rhombohedral LaFeO3 [R-3c] (spins alternating (0001) planes) was studied in DFT (PBE), where its maximum local spin moment equals 3.731 Bohr magnetons. Experiment gives LaFeO3 (orthorhombic perovskite, Pnma) an ordered moment of 4.6 μB (for Fe).

KFeF3 [Pm-3m] was studied in DFT (PBE) (remark: not the ground state), where its maximum local spin moment equals 3.562 Bohr magnetons. In experiments on it, the ordered moment is 4.42 μB (for Fe).

Within DFT (PBE), tetragonal Ti$_3$VO$_8$ [P$\bar{4}$m2, #115] is found to have a maximum local spin moment of 0.955 Bohr magnetons.

Within PBE+U, triclinic GdTeO$_3$F [P$\bar{1}$, #2] is found to have a maximum local spin moment of 6.840 Bohr magnetons.

Within PBE+U, tetragonal Cs$_4$K$_2$Fe$_2$O$_5$ [P4$_2$/mnm, #136] is found to have a maximum local spin moment of 3.670 Bohr magnetons.

Within PBE+U, CoGeVO4 [Pnma] is found to have a maximum local spin moment of 2.710 Bohr magnetons.

Within DFT (PBE), a 2D form of CoC$_2$N$_2$S$_2$ (+6% uniaxial strain in its plane, at right angles to a shortest lattice vector, other dimensions held) is found to have a maximum local spin moment of 0.822 Bohr magnetons, a ΔE vs. the undeformed cell of 30.46 meV atom⁻¹ and a uniaxial membrane stress (negative in compression) of 5.995 N/m.

monoclinic Sr$_4$Mg$_3$CoF$_{16}$ [Cm, #8] was studied in r2SCAN meta-GGA, where its maximum local spin moment equals 2.750 Bohr magnetons.

Lu3CrPbO8 [Cmcm] was studied in r2SCAN meta-GGA, where its maximum local spin moment equals 1.020 Bohr magnetons.

hexagonal ordered MnSe$_{0.5}$Te$_{0.5}$ [P$\bar{6}$m2, #187] (+1.6% biaxial strain in the (0001) plane) was studied in rev-vdW-DF2, where its maximum local spin moment equals 3.972 Bohr magnetons.

Within r2SCAN meta-GGA, tetragonal La$_3$ScMn$_2$O$_8$ [P4mm, #99] is found to have a maximum local spin moment of 4.290 Bohr magnetons.

Within DFT (PBE), rhombohedral Ni$_3$SO$_6$ [R3, #146] (+1.5% biaxial strain in the (0001) plane, other dimensions held) (remark: not the ground state) is found to have a maximum local spin moment of 1.581 Bohr magnetons, a ΔE vs. the undeformed cell of 4.929 meV atom⁻¹ and a mean in-plane stress (negative in compression) of 5.310 GPa.

tetragonal TmNi2Si2 [No. 139] was studied in DFT (PBE), where its maximum local spin moment equals 1.412 Bohr magnetons.

Within mBJ, tetragonal CoF$_2$ [P4$_2$/mnm, #136] is found to have a maximum local spin moment of 2.847 Bohr magnetons. In experiments on CoF2 (P42/mnm), the ordered moment is 2.57 μB (rutile, powder, for Co, neutron diffraction).

tetragonal BaCaV$_2$O$_6$ [P4/mmm, #123] (spins alternating (001) planes) was studied in DFT (PBE) (remark: doubtful), where its maximum local spin moment equals 0.285 Bohr magnetons.

face-centered cubic Ni was studied in DFT (PBEsol), where its maximum local spin moment equals 0.616 Bohr magnetons, its polycrystalline shear wave velocity equals 3.357 km/s and its elastic-constant Debye temperature T$_D$ equals 511.9 K. In experiments on it, the ordered moment is 0.62 μB (for Ni, neutron scattering), the transverse speed of sound is 3000 m/s (298 K) and the Debye temperature is 472 K (single crystal, from elastic constants, from low-temperature single-crystal elastic constants).

orthorhombic Ca$_2$CoF$_6$ [Cmce, #64] was studied in PBE+U, where its maximum local spin moment equals 2.800 Bohr magnetons.

Within r2SCAN meta-GGA, K6Mn7O14 [R-3] is found to have a maximum local spin moment of 3.810 Bohr magnetons.

Within r2SCAN meta-GGA, rhombohedral MnSnO$_3$ [R3c, #161] (at 2.5 GPa) is found to have a maximum local spin moment of 4.513 Bohr magnetons.

Within r2SCAN meta-GGA, tetragonal Rb$_3$CrBr$_6$ [I4/mmm, #139] (at 8 GPa) is found to have a maximum local spin moment of 2.876 Bohr magnetons.

Within optB88-vdW, NiCO3 [R-3c] is found to have a maximum local spin moment of 1.548 Bohr magnetons. In the lab, it shows an ordered moment of 1.9 μB (for Ni, at 4.5 K, by neutron diffraction, on a powder).

Within DFT (PBE), tetragonal Cs$_6$CoZnCl$_{10}$ [I$\bar{4}$2m, #121] is found to have a maximum local spin moment of 2.334 Bohr magnetons.

BaCo4In2Ge4 [I-42m] was studied in DFT (PBE), where its maximum local spin moment equals 0.000 Bohr magnetons.

H2NiO2 [P-3m1] (started as P-3m1) was studied in SCAN, where its maximum local spin moment equals 1.697 Bohr magnetons. Measurements on it find an ordered moment of 2 μB (beta, brucite type, powder, for Ni, neutron diffraction).

rhombohedral La$_4$Mn$_3$O$_{12}$ [R$\bar{3}$, #148] was studied in PBE+U, where its maximum local spin moment equals 3.100 Bohr magnetons.

tetragonal Sr$_2$TiRuO$_6$ [P4/mmm, #123] (at 1.5 GPa) was studied in HSE06 hybrid DFT, where its maximum local spin moment equals 1.433 Bohr magnetons.

orthorhombic MgMn$_2$Se$_3$ [Cmcm, #63] (+3% biaxial strain in the (001) plane) was studied in DFT (PBEsol), where its maximum local spin moment equals 4.573 Bohr magnetons.

Zr3TaCr2 [Fd-3m] was studied in DFT (PBE), where its maximum local spin moment equals 0.000 Bohr magnetons.

Within LDA+U, MnO2 [Fd-3m] (spins alternating (001) planes) is found to have a maximum local spin moment of 2.995 Bohr magnetons. As measured, MnO2 (rutile, P42/mnm) has an ordered moment of 2.34 μB (for Mn, neutron scattering).

Within PBE+U, monoclinic Cs$_2$K$_4$Mn$_2$O$_7$ [Pc, #7] is found to have a maximum local spin moment of 2.880 Bohr magnetons.

cubic KMnF$_3$ was studied in DFT (PBE), where its maximum local spin moment equals 4.306 Bohr magnetons. Experiment gives it an ordered moment of 5 μB (perovskite, for Mn).

trigonal Mn$_2$CoO$_3$ [P$\bar{3}$m1, #164] was studied in revPBE, where its maximum local spin moment equals 4.314 Bohr magnetons.